DFT results

When ordered CdSnP0.5Sb1.5 [No. 5] is calculated with HSE06, the calculated largest Eg near the Fermi energy is 0.362 eV and the calculated E_LUMO − E_HOMO is 0.362 eV.

We ran HSE06 on Si incorporated on the As sublattice (next to 4 Al) in Al2BP2As [No. 156] (1 in 8) and found that its calculated largest Eg near the Fermi energy is 0.607 eV and its calculated E_LUMO − E_HOMO is 0.000 eV.

We ran HSE06 on the neutral Ti self-interstitial in TiGeO4 [No. 8] (36-atom cell) and found that its calculated largest Eg near the Fermi energy is 2.197 eV and its calculated E_LUMO − E_HOMO is 1.149 eV.

When a neutral Zn-site vacancy in ordered Mg0.5Cd0.25Zn0.25O [No. 123] (32-atom cell) is calculated with HSE06, the calculated largest Eg near the Fermi energy is 1.992 eV, the calculated E_LUMO − E_HOMO is 0.000 eV, the total magnetization of the cell is 2 μB and the maximum spin magnetic moment on a single atom is 0.186 μB.

We ran HSE06 on Bi substituting for Cd in CdGe2O5 [P-1] (1 in 4) and found that its calculated largest Eg near the Fermi energy is 3.570 eV and its calculated E_LUMO − E_HOMO is 0.000 eV.

When Cd incorporated on the Na sublattice (site 2 of 2) in ordered Na0.75Li0.25I [No. 65] (1 in 12) is calculated with GW (G0W0 from r2SCAN), the calculated largest Eg near the Fermi energy is 2.511 eV and the calculated E_LUMO − E_HOMO is 1.580 eV.

When Se substituting for P in LiSrP [P4/nmm] (1 in 16) is calculated with HSE06, the calculated largest Eg near the Fermi energy is 1.501 eV and the calculated E_LUMO − E_HOMO is 0.000 eV.

We ran DD-r2SCANH on the neutral Te self-interstitial in ordered ZnSe0.75Te0.25 [No. 121] (32-atom cell) and found that its calculated largest Eg near the Fermi energy is 2.031 eV and its calculated E_LUMO − E_HOMO is 2.031 eV.

We ran HSE06 on Ta incorporated on the Nb sublattice in RbNbAsO5Cl [No. 129] (1 in 4) and found that its calculated largest Eg near the Fermi energy is 4.937 eV and its calculated E_LUMO − E_HOMO is 4.937 eV.

We ran HSE06 on N substituting for O in Cs2MoOCl5 [I4mm] (1 in 4) (remark: doubtful) and found that its calculated largest Eg near the Fermi energy is 1.734 eV.

We ran HISS on a neutral I vacancy (site 2 of 4) in a sheet of ZrTiI4 (36-atom cell) (remark: doubtful: the cells may be in different spin or electronic states, so their differences needn't come from the stated change) and found that its calculated largest Eg near the Fermi energy is 1.108 eV.

We ran HSE06 on KNa2ScBr6 [R3] and found that its calculated largest Eg near the Fermi energy is 4.771 eV and its calculated E_LUMO − E_HOMO is 4.771 eV.

We ran B3LYP on Te incorporated on the S sublattice (site 1 of 3) in wurtz-stannite Ag2CdSiS4 (12.5% Te) and found that its calculated largest Eg near the Fermi energy is 1.714 eV and its calculated E_LUMO − E_HOMO is 1.714 eV. Experimentally, undoped Ag2CdSiS4 (Pmn21) has a band gap of 2.56 eV (powder, diffuse reflectance).

We ran BLYP on a neutral Hg-site vacancy (site 1 of 2) in ordered Mg0.125Hg0.25Zn0.625S [No. 156] (48-atom cell) and found that its calculated largest Eg near the Fermi energy is 0.829 eV and its calculated E_LUMO − E_HOMO is 0.000 eV.

We ran HSE06 on Na4BrI3 [Pm-3m] and found that its calculated largest Eg near the Fermi energy is 4.806 eV and its calculated E_LUMO − E_HOMO is 4.806 eV.

We ran r2SCAN+D3(BJ) on MgSn3Zn2O6 [No. 25] and found that its calculated largest Eg near the Fermi energy is 0.843 eV and its calculated E_LUMO − E_HOMO is 0.843 eV.